First-principles data

Crystal; Space group; System; observed; Theory; Result
orthorhombic MoB; -; (001)-plane biaxial strain: -0.8%; -; r²SCAN; "density of states within about 0.2 eV of the Fermi level 0.410 states/eV per atom; mean Fermi velocity 6.250 10⁵ m/s; energy relative to the unstrained cell 2.604 meV/atom; mean in-plane stress, positive in tension -5.119 GPa"
trigonal Ti3TaAl2N2; P3m1, no. 156; -; -; LDA; density of states within about 0.2 eV of the Fermi level 0.444 states/eV per atom
hexagonal ZrPtSn; P-62m, no. 189; -; -; HSEsol; volume 19 Å³/atom
monoclinic CuNiO2; C2/m, no. 12; -; -; SCAN+rVV10; "density of states within about 0.4 eV of the Fermi level 0.415 states/eV per atom; spin polarisation near the Fermi level 95.22 %; largest spin moment on one atom 1.147 μB"
Li3CeBi2; P-3m1; -1.5% biaxial strain in the (10-10) plane; -; LDA; largest spin moment on one atom 0.893 μB
tetragonal Cr2Pt3; I4/mmm, no. 139; -; -; PBEsol; "density 16.95 g/cm³; mean distance to the nearest neighbour 2.592 Å; lattice constant a 2.660 Å; lattice constant c 19.09 Å; mean distance from the Cr site to its 12 nearest neighbours 2.637 Å"
Rh2Bi2SeS; P21; -; -; HSE06; calculated band gap 0.8 eV
monoclinic ordered Ga0.25Al0.75N; C2/m, no. 12; (001)-plane biaxial strain: -0.5%; Ga0.25Al0.75N (alloy, P63mc): band gap = 5.2 eV (film, doped, 295 K, photoluminescence); HSE06; calculated band gap 4.7 eV